Simulation summary

- Zr6AlGa2N3 (space group #12): HSE compression modulus 152 GPa
- Sr2SiO4(100) slab (space group #11), 10.4 Å slab: SCAN+rVV10 conduction band minimum below the vacuum level 1.88 eV
- Li6AsBi (space group Amm2): GGA-PBEsol a 8.091 Å, b 4.554 Å, lattice constant c 7.877 Å, volumetric mass density 3.725 g/cm3, average nearest-neighbor distance ⟨d_NN⟩ 2.597 Å, mean Bi–neighbor distance (11 nearest neighbors) 2.853 Å
- MnAlSi (space group P4/nmm), (100) surface, 9.5 Å film: GGA-PBEsol surface energy γ 2.02 J/m^2
- Ta5Mo(100) slab (space group #12), 14.7 Å slab: GGA-PBEsol calculated bandgap 0.00 eV
- IrRhPd(10-10) slab (space group #164), 7.0 Å slab: HSE03 E_vac − E_F 5.04 eV
- CaLa3Pt2 (space group #26), neutral Ca_Pt defect (next to 2 Ca and 5 La), 24-atom host supercell: LAK mean density of states in a window of roughly ±0.4 eV centred on E_F 0.898 states/eV per atom
- Ta2AuAl (space group P4/mmm), (110) surface, 8.1 Å film: LDA E_vac − E_F 4.34 eV
- Ta5Cr(010) slab (space group #65), 13.6 Å slab: r2SCAN+rVV10 surface energy γ 2.85 J/m^2
- Zr2TiNbN4(11-20) slab (space group #187), 7.6 Å slab: r2SCAN+rVV10 E_vac − E_F 3.95 eV
- Ba3Nb2S7 (space group #139), neutral V_Ba defect (12-fold site), 24-atom cell, chemical potentials of the pure elements: HSE (remark: doubtful: it includes the strain energy of another functional's geometry) energy of formation 5.33 eV
- In3AlAs2Sb2 (space group #8), Sn_Sb defect (site 3 of 4), 1 in every 8 substituted: GGA-PBEsol (remark: doubtful: it includes the strain energy of another functional's geometry) energy of substitution 0.79 eV
- T′-La2CuO4, Cl_O defect (4-fold site), 1 in every 20 substituted: r²SCAN energy of substitution 1.53 eV
- Al2PAs (space group #156), neutral V_As defect (site 4 of 4), 64-atom cell, chemical potentials of the pure elements: GGA-PBEsol energy of formation 3.74 eV
- Ta5MoC5 (space group #1): r²SCAN mean Ta–neighbor distance (5 nearest neighbors) 2.196 Å
- CN (space group Pnnm), (010) surface, 7.9 Å film: TASK calculated bandgap 0.00 eV
- LaYbO3 (space group Pnma): GGA-PBEsol volume 14.5 Å^3/atom; vs experimental value: LaYbO3 (Pna21): volume = 14.65 Å³/atom (diffraction)
- BaAsP2 (space group #2): TPSS (remark: doubtful: it includes the strain energy of another functional's geometry) E_f -0.73 eV per atom
- YHSe2 (space group #11): vdW-DF2 volume 26.5 Å^3/atom
- VSn2S4Se2 (space group #12), sheet, 2L: r2SCAN+D3(BJ) cleavage energy 0.31 J/m^2
- Sr5Bi3O (space group Fmmm), Sb substituting for Bi (9-fold site), 1 in 12: GGA-PBEsol (remark: doubtful: the cells may differ in a second way, such as a distortion that only some of them made, so their differences needn't come from the stated change) mean density of states in a window of roughly ±0.4 eV centred on E_F 0.217 states/eV per atom
- Hf3Ti2TaN6 (space group #12): r²SCAN calculated bandgap 0.00 eV
- LuCuAl (space group #157), neutral Al_Lu defect, 27-atom host supercell: r2SCAN+SOC mean density of states in a window of roughly ±0.4 eV centred on E_F 0.445 states/eV per atom
- Ba4SrSn3O12 (space group Im-3m), neutral H interstitial, 40-atom cell: r²SCAN largest displacement magnitude among host-lattice atoms 0.330 Å
- In8P3As2Sb3 (space group #8), C_P defect (site 1 of 3), 1 in every 9 substituted: r²SCAN (remark: doubtful) energy of substitution 3.24 eV
- HfMoN2 (space group #187), neutral N_Mo defect, 32-atom cell, chemical potentials of the pure elements: MACE-MPA-0 (machine-learned potential) energy of formation 0.17 eV
- Ga7N4P3 (space group #160), Si_P defect (site 2 of 3), 11.1% Si-doped: GGA-PBEsol calculated HOMO-LUMO energy gap ΔE_HL 0.000 eV
- BaCo2O3 (space group #10): r²SCAN magnetization M 0.35 μB/atom
- CsZnInCl6 (space group #149): HSEsol calculated bandgap 5.06 eV
- CdHgTe2 (space group P21/c), neutral Cd vacancy, 32-atom cell: rVV10 average outward displacement of the defect's nearest neighbors 0.023 Å, largest displacement magnitude among host-lattice atoms 0.674 Å
- AuGaS2 (space group #72): r2SCAN+D3(BJ) hole eff. mass (directional harmonic avg.) 0.269 m₀, polycrystalline shear modulus in the Voigt-Reuss-Hill approximation 17.91 GPa, VRH Young's modulus 45.40 GPa, VRH Poisson's ratio 0.268
- LaHfNbN3 (space group #11), neutral Hf_Nb defect, 24-atom cell, chemical potentials of the pure elements: r²SCAN energy of formation -0.75 eV